Within HSE06, monoclinic Sr2CaWO6 is found to have a theoretical band gap of 4.70 eV. Measurements on it find a band gap of 3.51 eV (double perovskite, powder, optical gap quoted from earlier work). AgHg2GaF6 (P-1) was studied in r2SCAN, where its density equals 7.88 g/cm³, its energy above competing phases equals 10 meV/atom and its cohesive energy equals 3.13 eV/atom. YbZnGe (P63/mmc) was studied in r2SCAN, where its shear modulus equals 41.4 GPa and its Young's modulus equals 101 GPa. Within HSEsol, rubidium germanium trichloride (RbGeCl3) (P21/m) is found to have an energy of formation of -1.40 eV per atom. Within HSE06, Pb2TeSe (R-3m) is found to have a theoretical least direct gap of 0.94 eV. As measured, PbSe0.5Te0.5 (alloy, Fm-3m) has a band gap of 0.3 eV (300 K, optical gap). CaHfNi2Sb2 (R3m) was studied in r2SCAN, where its volume equals 20.1 Å³ per atom. CeB3C (P4/mbm) was studied in PBE, where its net moment equals 0.00 μB per atom. Mn3InB (Pm-3m) was studied in r2SCAN, where its net moment equals 2.00 μB per atom. Li3PaSe4 (I4/mmm) was studied in r²SCAN+rVV10, where its volume equals 21.5 Å³ per atom. Within r2SCAN, O3-type sodium chromium oxide is found to have a volume of 10.1 Å³ per atom. Rb3YCl6 (P21/c) was studied in HSE06, where its net moment equals 0.00 μB per atom. Within r2SCAN, Ca2Pt3Si5 (Ibam) is found to have a density of 7.78 g/cm³, an energy above competing phases of -33 meV/atom, a cohesive energy of 5.34 eV/atom and a states at Fermi level of 0.27 per eV per atom. Within r2SCAN, Ag5H2F12 (P21/c) (remark: the magnetic order is undecided) is found to have a net moment of 0.05 μB per atom. Within r2SCAN, CsTl4F5 (I4/mmm) is found to have a density of 7.45 g/cm³, an energy above competing phases of 51 meV/atom and a cohesive energy of 3.37 eV/atom. Within PBE, Ti2TaRu2Rh (P-3m1) (spin polarisation off) is found to have a volume of 15.2 Å³ per atom. Within HSE06, KBaTiOsO6 (P4/nmm) is found to have a band gap by HSE06 of 1.14 eV.